Computed values

r²SCAN run on Ag1 F3 Na1 (space group Cc, no. 9) finished: calculated lowest direct bandgap = 0.64 eV
HSE06 run on Te2 Th1 (space group P-3m1, no. 164) finished: calculated lowest direct bandgap = 2.25 eV
HSE06 run on Ba2YGaO5 (space group Imma) finished: calculated lowest direct bandgap = 4.42 eV
r2SCAN+rVV10 run on Zn2NiF6 (space group P-31m) finished: calculated lowest direct bandgap = 3.52 eV
r²SCAN run on rock-salt ScN (space group Fm-3m) finished: calculated lowest direct bandgap = 1.29 eV [measured: smallest direct gap = 2.1 eV (rock-salt)]
HSE06 run on wurtz-stannite Li2CdGeS4 finished: calculated lowest direct bandgap = 3.51 eV [measured: optical gap = 3.1 eV (at an unstated temperature, by diffuse reflectance)]
HSE06 run on Ac3 Te6 Y1 (space group R-3c, no. 167) finished: calculated lowest direct bandgap = 1.66 eV
HSE06 run on Mn1 S2 V1 (space group R-3m, no. 166) finished: calculated lowest direct bandgap = 1.78 eV
r2SCAN0 run on Cs1 F3 Mg1 (space group P63/mmc, no. 194) finished: calculated lowest direct bandgap = 10.35 eV, crystallographic density Dx = 4.06 g/cm3, formation energy with respect to competing phases = 22 meV atom⁻¹
HSE06 run on Ba2PbWO6 (space group C2/m) finished: calculated lowest direct bandgap = 3.05 eV, crystallographic density Dx = 7.86 g/cm3, formation energy with respect to competing phases = 67 meV atom⁻¹
HSE06 run on AuGaO2 (space group R-3m) finished: calculated lowest direct bandgap = 2.96 eV, crystallographic density Dx = 10.30 g/cm3, formation energy with respect to competing phases = 31 meV atom⁻¹
HSE06 run on In1 O6 Pb2 Ta1 (space group Fm-3m, no. 225) finished: calculated lowest direct bandgap = 3.73 eV, crystallographic density Dx = 9.73 g/cm3
HSE06 run on O2 Ti1 (space group I4/mmm, no. 139) finished: calculated lowest direct bandgap = 4.68 eV, crystallographic density Dx = 2.56 g/cm3, formation energy with respect to competing phases = 32 meV atom⁻¹ [measured: O2 Ti1 (anatase, I41/amd): smallest direct gap = 3.5 eV; O2 Ti1 (α): density = 4.14 g/cm³]
r2SCAN0 run on rocksalt KBr finished: calculated lowest direct bandgap = 6.65 eV, crystallographic density Dx = 2.75 g/cm3, formation energy with respect to competing phases = -315 meV atom⁻¹ [measured: band gap = 7.4 eV, density = 2.75 g/cm³ (rocksalt)]
r2SCAN+rVV10 run on K2NiBr4 (space group I4/mmm) finished: calculated lowest direct bandgap = 2.05 eV
HSE06 run on Be4 O5 Zn1 (space group Cmc21, no. 36) finished: calculated lowest direct bandgap = 6.70 eV
r2SCAN+U+rVV10 run on F8 Mn1 Sb1 (space group C2/c, no. 15) finished: calculated lowest direct bandgap = 2.86 eV
r2SCAN+rVV10 run on Ba1 Mn2 Sb2 (space group I4/mmm, no. 139) finished: calculated lowest direct bandgap = 0.71 eV [measured: band gap = 0.41 eV (tetragonal ThCr2Si2-type, four-probe electrical resistivity)]
r2SCANh run on Al1 Li1 S2 (space group Pna21, no. 33) finished: calculated lowest direct bandgap = 5.54 eV, crystallographic density Dx = 2.05 g/cm3, formation energy with respect to competing phases = -90 meV atom⁻¹
r²SCAN run on Ag1 F6 K2 Tl1 (space group P21/c, no. 14) finished: calculated lowest direct bandgap = 1.25 eV
HSE06 run on F6 Hf1 Rb2 (space group P-3m1, no. 164) finished: calculated lowest direct bandgap = 9.55 eV
HSE06 run on Cs3 S4 Ta1 (space group Cmc21, no. 36) finished: calculated lowest direct bandgap = 3.81 eV
PBE0 run on CsSnBi (space group Imm2) finished: calculated lowest direct bandgap = 1.76 eV, crystallographic density Dx = 5.82 g/cm3
r2SCANh run on Au1 C2 N2 Na1 (space group R-3m, no. 166) finished: calculated lowest direct bandgap = 3.22 eV, bandgap calculated with spin–orbit coupling (SOC) = 2.99 eV, crystallographic density Dx = 4.45 g/cm3